Calculated properties

## MoSr$_2$O$_4$ in I4/mmm, no. 139, under 6 GPa pressure
revPBE results
calculated bandgap: 0.00 eV
expt.: MoSr2O4 (I4/mmm) at ambient pressure: band gap 0 eV (a metal, no gap)

## SbBN$_2$ in P$\bar{3}$m1, no. 164
r2SCAN+rVV10 results
calculated bandgap: 1.72 eV

## ordered Hg$_{0.5}$Zn$_{0.5}$S$_{0.5}$Te$_{0.5}$ in R3m, no. 160
LDA results
remark: without LO-TO splitting
highest-frequency Γ mode without LO–TO splitting: 332 1/cm

## MnNaO$_2$ in C2/m, no. 12, with the lattice vectors of NaNiO$_2$
PBEsol results
maximum atom-resolved spin moment: 3.578 μ_B
expt.: unstrained MnNaO2 (C2/m): ordered moment 2.92 μB (for Mn, neutron powder diffraction)